DFT results

Task: estimate the PET-OMat-S (machine-learned potential) result for AuIn3As2Te2 in P-4m2 (at 2 GPa) (remark: without LO-TO splitting).
Answer: top zone-centre optical mode 210 cm⁻¹

Task: estimate the DFT (PBEsol) result for Rb<sub>3</sub>K<sub>3</sub>TeS<sub>2</sub>Se<sub>3</sub> in R3, rhombohedral.
Answer: longitudinal sound velocity v<sub>l</sub> (polycrystalline) 2.860 km/s, transverse elastic wave velocity in the polycrystal 1.497 km/s and elastic Debye temperature θ<sub>D</sub> 151.6 K

Task: estimate the DFT (PBEsol) result for rhombohedral Ba2LaRuO6 in R-3, rhombohedral (under uniaxial strain of +2% in the [11-20] direction, other dimensions fixed) (remark: not the ground state).
Answer: magnetization M 0.3 μB/atom

Q: What does HISS give for germanium oxide (GeO<sub>2</sub>) in I-42d, tetragonal?
A: The computed bandgap is 6.9 eV.
Experiment gives GeO2 (amorphous) an optical gap of 5.63 eV.

Task: estimate the HSE06 hybrid DFT result for sodium gallate (NaGaO<sub>2</sub>) in R-3m, rhombohedral.
Answer: computed bandgap 5.0 eV

Task: estimate the HSE06+D3 result for ScI3 in R-3 (-1.5% biaxial strain in the (0001) plane).
Answer: computed minimum vertical band gap 3.317 eV, energy difference ΔE with respect to the unstrained lattice 2.286 meV atom⁻¹ and direction-averaged in-plane stress σ<sub>ip</sub> (positive for tension) -0.593 GPa

Task: estimate the r2SCAN meta-GGA result for L12 TiIr<sub>3</sub> in Pm-3m, cubic.
Answer: volume 14 Å³ per atom
As measured, it has a volume of 14.21 Å³/atom (diffraction).

Task: estimate the r2SCAN meta-GGA result for Ge6S5Te in C2/m.
Answer: formation energy from the elements -0.1 eV/atom

Task: estimate the DFT (PBEsol) result for Li2ZnGeS2Se2 in C2, No. 5.
Answer: ε<sub>s</sub> 9

Task: estimate the DFT (PBEsol) result for PbCdSn<sub>2</sub>Te<sub>4</sub> in C2/m, monoclinic.
Answer: volume 31 Å³ per atom

Task: estimate the r2SCAN meta-GGA result for Ca<sub>3</sub>AlO in Pm-3m, cubic (uniaxial [110] strain of +1%) (remark: doubtful: the k-mesh, or the interpolation on it, may be too coarse).
Answer: volume 23 Å³ per atom

Task: estimate the r2SCAN meta-GGA result for CsRbNa<sub>2</sub>S<sub>2</sub> in P4mm, tetragonal.
Answer: formation energy from the elements -1.3 eV/atom